Simulation summary

formula, space group, system, method, remark, result, expt.
W3S3TeSe2, No. 8, -, r2SCAN+D3(BJ), -, heat of formation -0.68 eV/atom, -
Cu3In2AlO6, No. 164, "neutral aluminum monovacancy, simulation box of 48 atoms", DFT-PBEsol, -, maximum atom-resolved spin moment 0.223 Bohr magnetons, -
MoRu, No. 187, "neutral ruthenium monovacancy, simulation box of 36 atoms", DFT-r2SCAN, -, "near-Fermi-level density of states (DOS, window half-width ≈ 0.4 eV) 0.921 states/eV per atom", -
tetragonal scheelite bismuth vanadate, No. 88, -, PBE+U, -, cell volume per atom 13.4 Å³/atom, BiVO4 (Pbcn): volume 13.44 Å³/atom (diffraction)
MgGeTiSnO6, No. 146, -, DFT-PBE, -, calculated Eg 1.18 eV, -
InAl6P5As2, No. 44, "neutral phosphorus on the arsenic site (next to 2 Al and 2 In), simulation box of 28 atoms", HSE06@PBE, -, calculated maximum bandgap in the neighbourhood of the Fermi energy 2.019 eV; calculated electronic gap between occupied and empty levels 2.019 eV, -
InGaAlAs3, P3m1, -, MACE-MPA-0 (machine-learned potential), -, heat of formation -0.33 eV/atom, -
rock-salt SnSb, Fm-3m, "In substituting for Sb, 1 in 16", DFT-PBEsol, -, "cell length a 6.088 angstrom; ⟨dNN⟩ (dopant site, 6-fold coordination) 3.062 angstrom; volume change per atom -0.101 %", -
TaNbCN, P3m1, "F substituting for N, under -2.4% of biaxial strain in the (0001) plane (on the ordered crystal's own axes), 25% F", DFT-PBE, doubtful, "near-Fermi-level density of states (DOS, window half-width ≈ 0.4 eV) 0.358 states/eV per atom", -
Ti4CN, No. 119, -, DFT-PBEsol, -, cell length a 4.157 angstrom; c-axis length 8.803 angstrom; D_calc 4.748 g cm⁻³; average nearest-neighbor distance ⟨dNN⟩ 2.056 angstrom; shortest interatomic distance d_min 2.045 angstrom, -
YInN2, I41/amd, "(001) surface, 9.4 Å film", DFT (LDA), -, E_vac − EF 4.33 eV, -
InAl2N3, No. 8, "neutral indium monovacancy (site 2 of 2), simulation box of 36 atoms", vdW-DF-cx, -, net spin magnetic moment per cell 3 Bohr magnetons; maximum atom-resolved spin moment 0.630 Bohr magnetons, -
ZrTiCoSi2, No. 119, "manganese substitutional on zirconium, site fraction 1/5", DFT-PBEsol, -, energy of substitution 2.99 eV, -
ordered Mg2Ge0.5Si0.5O4, No. 46, "sodium substitutional on magnesium (site 1 of 4), site fraction 1/8", DFT-PBE, -, calculated maximum bandgap in the neighbourhood of the Fermi energy 3.592 eV; calculated electronic gap between occupied and empty levels 0.000 eV, -
orthorhombic cadmium metastannate(0 0 1) surface, -, d_slab = 5.6 Å, r2SCAN+D3(BJ), doubtful: it includes the strain energy of another functional's geometry, surface energy γ 1.51 J m-2, -
Mg2PCl(11-20) surface, No. 187, d_slab = 9.0 Å, HSE06@PBE, -, calculated Eg 2.66 eV, -
ordered Rb0.5Na0.5H, No. 123, -, HSE06@PBE, -, calculated Eg 2.99 eV, -
BaScO2I, Cmcm, "(100) surface, 6.0 Å film", r2SCAN+D3(BJ)-ATM, -, IP 6.21 eV, -
indium antimonide-I, -, "germanium substitutional on antimony, site fraction 1/16", PET-OMAD-S (machine-learned potential), -, energy of substitution 0.72 eV, -
ordered AlP0.25As0.5Sb0.25(11-20) surface, No. 156, d_slab = 10.2 Å, r2SCAN+D3(BJ), -, E_vac − E_CBM 3.81 eV, -
Li2CoTiO4(0 1 0) surface, No. 12, d_slab = 5.9 Å, DFT-HSE06, -, maximum atom-resolved spin moment 2.595 Bohr magnetons, -
eta-AuSn4, Ccce, "(001) surface, 6.5 Å film", DFT-PBEsol, -, "near-Fermi-level density of states (DOS, window half-width ≈ 0.2 eV) 0.451 states/eV per atom", -
rock-salt NaCl, Fm-3m, "(001) surface, 14.0 Å film", DFT-PBE, -, IP 6.74 eV, NaCl (Fm-3m): ionisation energy 8.54 eV (photoelectric threshold)
orthorhombic zinc silicon nitride(1 0 0) surface, No. 33, d_slab = 7.9 Å, DFT-PBE, -, E_vac − E_CBM 3.47 eV, -